First-principles data

Calculations on PbNiLu (space group P6₃mc, no. 186) with DFT (LDA) (remark: doubtful: it includes the strain energy of another functional's geometry) yield an enthalpy of formation of -0.40 eV atom⁻¹.

Calculations on lithium hexafluoromolybdate(IV) (space group P312, no. 149) with SCAN (remark: doubtful: it includes the strain energy of another functional's geometry) yield an enthalpy of formation of -2.92 eV atom⁻¹.

With DFT-PBEsol, we obtain for Fe2AlGe (space group Fmm2) an enthalpy of formation of -0.31 eV atom⁻¹.

Calculations on HgCd₂MgS₄ (space group I4̄2m, no. 121) with PET-OMat-S (machine-learned potential) yield an enthalpy of formation of -0.71 eV atom⁻¹.

With DFT-PBEsol, we obtain for Fe3CoPt4 (space group C2/m) an enthalpy of formation of -0.18 eV atom⁻¹.

Calculations on HfTi2Mo2N5 (space group R3m) with SCAN+rVV10 (remark: doubtful: it includes the strain energy of another functional's geometry) yield an enthalpy of formation of -1.31 eV atom⁻¹.

Calculations on Al₂NbZr₃C₂ (space group P3̄m1, no. 164) (P3̄m1-type order, 0% pairs of dissimilar atoms) with MACE-MPA-0 (machine-learned potential) yield an enthalpy of formation of -0.65 eV atom⁻¹.

With PET-OMAD-S (machine-learned potential), we obtain for Cd₂PbTe₃ (space group P3m1, no. 156) an enthalpy of formation of -0.27 eV atom⁻¹.

With DFT-PBEsol, we obtain for Mo₄TaCo (space group Cmmm, no. 65) an enthalpy of formation of 0.11 eV atom⁻¹.

Calculations on ZnBr₃ (space group C2, no. 5) with DFT-HSE06 (remark: doubtful: it includes the strain energy of another functional's geometry) yield an enthalpy of formation of -0.83 eV atom⁻¹.

With vdW-DF-C09, we obtain for Sn₃Au₃CuIn₂ (space group P3m1, no. 156) an enthalpy of formation of -0.04 eV atom⁻¹.

With WC, we obtain for Pt₂MnHf (space group P4/mmm, no. 123) an enthalpy of formation of -0.77 eV atom⁻¹.

Calculations on CdGaInO₄ (space group R3m, no. 160) with r2SCAN+D3(BJ) yield an enthalpy of formation of -1.75 eV atom⁻¹.

Calculations on stannite-type HgCu₂GeS₄ with SG4 (remark: doubtful: it includes the strain energy of another functional's geometry) yield an enthalpy of formation of -0.27 eV atom⁻¹.

Calculations on strontium hexafluorotitanate (space group R3̄m, no. 166) with DFT-r2SCAN yield an enthalpy of formation of -3.93 eV atom⁻¹.

With DFT (LDA), we obtain for HfZrPd6 (space group P4/mmm) (remark: doubtful: it includes the strain energy of another functional's geometry) an enthalpy of formation of -0.87 eV atom⁻¹.

Calculations on Al₈Pt₃NiRu₄ (space group I4/mmm, no. 139) with r2SCAN-L (remark: doubtful: it includes the strain energy of another functional's geometry) yield an enthalpy of formation of -0.88 eV atom⁻¹.

With DFT-PBEsol, we obtain for PdCoAs (space group P4/nmm, no. 129) an enthalpy of formation of -0.40 eV atom⁻¹.

With DFT-r2SCAN, we obtain for ordered AlP₀.₆₂₅As₀.₃₇₅ (space group Amm2, no. 38) (Amm2-type order, 38% pairs of dissimilar atoms) an enthalpy of formation of -0.70 eV atom⁻¹.

With DFT-HSE06, we obtain for NiPd₂Fe (space group P2/m, no. 10) (remark: doubtful: it includes the strain energy of another functional's geometry) an enthalpy of formation of -0.24 eV atom⁻¹.

With DFT-PBEsol, we obtain for Al₂CoNi₂MnTi₂ (space group P4̄m2, no. 115) an enthalpy of formation of -0.55 eV atom⁻¹.

Calculations on Ag₂PdMg₄ (space group R3̄m, no. 166) with r2SCAN+SOC (remark: doubtful: it includes the strain energy of another functional's geometry) yield an enthalpy of formation of -0.30 eV atom⁻¹.

Calculations on Al₅Rh₂Ti (space group Cm, no. 8) with r2SCAN+rVV10 yield an enthalpy of formation of -0.56 eV atom⁻¹.

With DFT-PBEsol, we obtain for sodium dimolybdate (space group P1̄, no. 2) an enthalpy of formation of -2.05 eV atom⁻¹. Experiment gives Na2Mo2O7 (orthorhombic, Cmce) a formation enthalpy of -2361 kJ/mol (298 K).

Calculations on Pd2Ge3Si (space group Aem2) with PET-OMat-S (machine-learned potential) yield an enthalpy of formation of -0.21 eV atom⁻¹.

With OFR2, we obtain for WReSe₄ (space group P3̄m1, no. 164) (remark: doubtful: it includes the strain energy of another functional's geometry) an enthalpy of formation of -0.36 eV atom⁻¹.

With RPA@r2SCAN, we obtain for IrGe (space group P6₃mc, no. 186) an enthalpy of formation of 0.35 eV atom⁻¹. Measurements on IrGe (Pnma) find a formation enthalpy of -66.2 kJ/mol, or -0.343 eV per atom (by direct synthesis calorimetry).

Calculations on Pt10InPb (space group Pmmm) with DFT-HSE06 yield an enthalpy of formation of -0.24 eV atom⁻¹.

With PET-MAD-S 1.6 (machine-learned potential), we obtain for Ru₂LaGeSi (space group I4mm, no. 107) an enthalpy of formation of -0.84 eV atom⁻¹.

With PET-OMat-S (machine-learned potential), we obtain for W2Pt4Ni3 (space group C2/m) an enthalpy of formation of -0.26 eV atom⁻¹.

With TM, we obtain for Al₇P₃As₃Sb (space group Imm2, no. 44) (remark: doubtful: it includes the strain energy of another functional's geometry) an enthalpy of formation of -0.38 eV atom⁻¹.

Calculations on CoFeMn₂C₄ (space group I4̄, no. 82) with DFT-PBEsol yield an enthalpy of formation of 0.42 eV atom⁻¹.